DFT results

compound	symmetry	case	theory	remark	result	experiment
Co2Pt2Ni3	C2/m	neutral O interstitial, 28-atom cell, from the pure elements	GGA-PBEsol	-	ΔEf 1.17 eV	-
ZrTaCr2O8	Cmmm	fluorine-on-oxygen substitution (FO) (next to 2 Cr and 1 Ta), 1/16 substitution	GGA-PBEsol	-	electronic DOS in a window of about ±0.4 eV centered on the Fermi energy 0.206 states/eV per atom; near-EF spin polarization 100 %; M_tot per cell 11 μ_B; highest spin moment of any atom 2.312 μ_B	-
KNaEuNbO5	P4/nmm	Ru substituting for Nb, 1 in 4	r²SCAN	-	M_tot per cell 25 μ_B; highest spin moment of any atom 6.236 μ_B	-
TaIr5	Cmmm	-	N12	-	electronic DOS in a window of about ±0.4 eV centered on the Fermi energy 0.717 states/eV per atom	-
TaNbW2	P4mm	-	PET-OMat-S (machine-learned potential)	-	energy of mixing ΔE_mix (reference states: NbW and TaW, both in space group P4/nmm) 0.972 meV/atom	-
Mg3ZnSn2O8	Imm2	neutral Sn vacancy, 28-atom cell	r2SCAN+D3(BJ)	-	M_tot per cell 4 μ_B; highest spin moment of any atom 0.806 μ_B	-
barium orthothiosilicate	P21/m	neutral barium vacancy (VBa) (11-fold site), 28-atom host supercell, chemical potentials taken from the elemental phases	AM05	doubtful: it includes the strain energy of another functional's geometry	ΔEf 7.35 eV	-
AuAg2In	P-3m1	-	GGA-PBEsol	-	elastic tensor component C13 87.69 GPa; elastic tensor component C33 163.6 GPa; elastic tensor component C44 30.44 GPa; Poisson's ratio νH in the Hill approximation 0.410; aggregate compressional wave velocity VP 3.288 km/s; polycrystalline transverse sound velocity 1.285 km/s	-
BiSb5Se2Te7	P3m1	neutral antimony vacancy (VSb) (site 5 of 5), 45-atom host supercell, chemical potentials taken from the elemental phases	rev-vdW-DF2	doubtful: it includes the strain energy of another functional's geometry	ΔEf 1.44 eV	-
Pd4Sn	Fdd2	-	GGA-PBEsol	-	electronic DOS in a window of about ±0.4 eV centered on the Fermi energy 0.636 states/eV per atom	-
CsVSe3	C2221	(110) face, 19.4 Å thick	HSE	-	vacuum work function 4.02 eV	-
Ca5MgTe5S	Cm	-	SG4	-	reciprocal of the direction-averaged inverse hole effective mass 0.378 m_0	-
strontium zincate	Pnma	(010) face, 8.3 Å thick	HSE	-	calculated band gap Eg 2.95 eV	SrZnO2 (Pnma): band gap = 3.95 eV (nanostructure, optical absorption edge)
ilmenite CdSnO3	R-3	Mn substituting for Sn, 1 in 8	DD-RSH-CAM	-	calculated largest gap near EF 4.082 eV; calculated energy gap between occupied and unoccupied states 4.082 eV; M_tot per cell 3 μ_B; highest spin moment of any atom 3.101 μ_B	undoped CdSnO3 (ilmenite, R-3): band gap = 3.07 eV
La2Ni2Ga	C2/c	-	BEEF-vdW	-	electronic DOS in a window of about ±0.2 eV centered on the Fermi energy 0.726 states/eV per atom	-
Ru5Ir6Co	Immm	(001) face, 11.3 Å thick	GGA-PBEsol	-	total magnetic moment per atom 0.07 μB/atom	-
Ca2AgCu4Ga3	C222	aluminum-on-gallium substitution (AlGa) (5-fold site), 1/9 substitution	r²SCAN	-	electronic DOS in a window of about ±0.4 eV centered on the Fermi energy 0.414 states/eV per atom	-
MgSc2Ni	P4/mmm	(110) face, 4.5 Å thick	PBEsol+DMFT	-	largest persistent d-electron local moment in the paramagnet 0.039 μ_B; maximum equal-time d-shell moment 1.026 μ_B; quasiparticle mass renormalization 1.026	-
hexagonal yttrium disilicide	-	silver-on-yttrium substitution (AgY), 1/8 substitution	GGA-PBEsol	-	substitutional energy 3.66 eV	-
FrTl2F7	Cmmm	neutral hydrogen interstitial defect (H_i), 30-atom supercell	r2SCAN-L	-	M_tot per cell 1 μ_B	-
NaLiTe	P-62m	bismuth-on-tellurium substitution (BiTe) (next to 6 Li and 3 Na), 1/9 substitution	HSE	-	calculated largest gap near EF 1.845 eV; M_tot per cell 1 μ_B; highest spin moment of any atom 0.305 μ_B	-
HfAgGe2	P4/nmm	aluminum-on-germanium substitution (AlGe) (next to 4 Ge and 4 Hf), 1/16 substitution	r2SCAN+SOC	doubtful: it includes the strain energy of another functional's geometry	substitutional energy -0.04 eV	-
TiMoAlN	P-3m1	neutral titanium-on-molybdenum antisite defect (TiMo), 32-atom supercell	GGA-PBEsol	-	electronic DOS in a window of about ±0.4 eV centered on the Fermi energy 0.504 states/eV per atom	-
TiRhCuSn	F-43m	-	HISS+SOC	doubtful: the gap is so narrow that the bands may be inverted	CBM effective mass 1.09 m_0	-